PBEsol+DMFT at 600 K with a fixed double counting predicts that Ni4RhH4 (space group I4/m, tetragonal) has a relative DMFT spectral weight of the magnetic ions at the poorer gap edge (taken as 0 for no gap or a gap set by a wide band) of 0.0 %.
PBE predicts that HoScO3 (space group Pnma) has a cell volume per atom of 12.4 Å3/atom. In experiments on it, the volume is 12.26 Å³/atom (diffraction).
r²SCAN+rVV10 predicts that MnOF (space group Cmmm, orthorhombic) has a magnetic moment per atom of 0.00 μB per atom.
r²SCAN+D4 predicts that NOCl (space group Pnma, orthorhombic) has a magnetic moment per atom of 0.00 μB per atom.
r2SCAN predicts that NaVWO6 (space group P312, trigonal) has a volumetric mass density of 5.26 g/cm3 and a cohesive energy of 5.73 eV/atom.
r2SCAN predicts that LiMn3Fe2S6 (space group C2, monoclinic) has a volumetric mass density of 3.25 g/cm3, a cohesive energy of 4.15 eV/atom and a N(EF) of 0.20 per eV per atom.
r2SCAN predicts that Na2NiTiO4 (space group P2/c, monoclinic) (element: Na) has an energy above hull (E_hull) of the Na-free host framework of 166 meV per atom.
r²SCAN+rVV10 gives K2SnBr6 (space group P-31m, trigonal) a cell volume per atom of 35.5 Å3/atom.
r2SCAN predicts that La2MgReO6 (space group P21/c) has a largest atom-resolved magnetic moment of 1.28 μB, a saturation magnetic polarisation Js of 0.00 T and an energy change from FM to the most stable non-FM ordering of -456 meV per magnetic atom.
r2SCAN predicts that MnCo2NiC (space group P4/mmm) has a volumetric mass density of 7.57 g/cm3, an E_hull (compound itself excluded from the hull) of 87 meV per atom, a cohesive energy of 5.02 eV/atom and a N(EF) of 0.25 per eV per atom.
HSE06 predicts that Rb2PdBrF3 (space group Amm2) has a calculated bandgap of 2.99 eV.
PBE0 gives sinhalite (MgAlBO4) a calculated smallest valence-to-conduction band separation at the same k-point of 9.16 eV, a volumetric mass density of 3.46 g/cm3 and an E_hull (compound itself excluded from the hull) of -14 meV per atom. Measurements on it find a density of 3.48 g/cm³ (sinhalite, single crystal).
r²SCAN+rVV10 gives K2Ag2HfTe4 (space group C222, orthorhombic) a formation energy per atom of -0.83 eV/atom.
r2SCAN gives TlAl3Te5 (space group P2_1, monoclinic) a cell volume per atom of 34.8 Å3/atom.
r²SCAN fit to orders gives RbKFe2O4 (space group C222_1, orthorhombic) (transition: Curie) a Curie-Weiss temperature from energy mapping of -2083 K and a width of the magnon spectrum from mapping the energies of magnetic orders onto a spin model of 193 meV.
r2SCAN gives Ba2BiI (space group R-3m, rhombohedral) a formation energy per atom of -1.59 eV/atom.